Calculated properties

## MgCdHg$_2$S$_4$ [R3m, rhombohedral]
DFT (r2SCAN) results
Debye temperature from elastic constants: 198.8 K

## YSc2InN4 [Pmmm]
DFT (PBEsol) results
Debye temperature from elastic constants: 640.7 K

## Sc$_6$O$_6$SeS$_2$ [P$\bar{3}$1m, trigonal]
DFT (r2SCAN) results
Debye temperature from elastic constants: 605.0 K

## MgCd$_2$SSe$_2$ [Imm2, orthorhombic]
DFT (r2SCAN) results
Debye temperature from elastic constants: 214.3 K
directionally averaged hole effective mass (harmonic mean): 0.404 mₑ

## CdH$_2$F$_4$ [Fddd, orthorhombic]
vdW-DF2 results
Debye temperature from elastic constants: 313.3 K

## wurtzite GaSb
DFT (r2SCAN) results
Debye temperature from elastic constants: 264.1 K
lab value: GaSb (F-43m): Debye temperature = 265 K

## ZrPdSi$_3$ [P2/m, monoclinic]
DFT (PBEsol) results
Debye temperature from elastic constants: 449.0 K

## CdSiCl6 [R-3]
DFT (r2SCAN) results
Debye temperature from elastic constants: 280.4 K

## PtPd$_2$Tl [P4/mmm, tetragonal]
DFT (r2SCAN) results
Debye temperature from elastic constants: 211.9 K

## HfTi$_2$N$_2$ [Immm, orthorhombic]
hybrid DFT (HSE06) results
Debye temperature from elastic constants: 613.2 K

## KHBr$_2$ [R$\bar{3}$m, rhombohedral]
AM05 results
Debye temperature from elastic constants: 86.61 K

## CoNi2Al8 [P-1], on the lattice of CoNi2Sn8
DFT (PBEsol) results
Debye temperature from elastic constants: 258.8 K

## MoP$_2$ [Cmc2$_1$, orthorhombic]
SevenNet-l3i5 (machine-learned potential) results
Debye temperature from elastic constants: 440.4 K

## Ta$_5$Ni [Cmmm, orthorhombic]
PET-OMat-S (machine-learned potential) results
Debye temperature from elastic constants: 247.9 K

## FrHgCu2S2 [C2/m], on the lattice of FrAuCu2S2
DFT (PBEsol) results
Debye temperature from elastic constants: 112.8 K

## Cd$_2$InSbO$_6$ [R3, rhombohedral]
DFT (PBEsol) results
Debye temperature from elastic constants: 421.2 K

## InGeP [R3m, rhombohedral]
PET-OMAD-S (machine-learned potential) results
Debye temperature from elastic constants: 202.9 K

## Hf$_2$Se$_3$ [C2/m, monoclinic], cell parameters taken from Hf$_2$S$_3$
DFT (PBEsol) results
Debye temperature from elastic constants: 312.1 K

## YGa$_3$N$_4$ [Pmm2, orthorhombic]
DFT (PBEsol) results
Debye temperature from elastic constants: 452.5 K

## TlGeBiI$_6$ [P312, trigonal]
DFT (PBEsol) results
Debye temperature from elastic constants: 92.19 K

## BaZrO$_3$ [I4/mcm, tetragonal]
DFT (PBEsol) results
remark: doubtful: two programs disagree under PBEsol
Debye temperature from elastic constants: 480.0 K
lab value: BaZrO3 (Pm-3m): Debye temperature = 544 K (from elastic constants, ultrasonic pulse echo)

## Sr$_2$CaBi$_2$ [Cmc2$_1$, orthorhombic]
DFT (r2SCAN) results
remark: doubtful: it relaxed to a cell whose proportions differ from the given one's by over 8%
Debye temperature from elastic constants: 158.9 K

## TiZnGa2 [P4/mmm]
DFT (PBEsol) results
Debye temperature from elastic constants: 436.9 K

## SrCaV$_2$O$_7$ [C2, monoclinic]
hybrid DFT (HSE06) results
Debye temperature from elastic constants: 396.9 K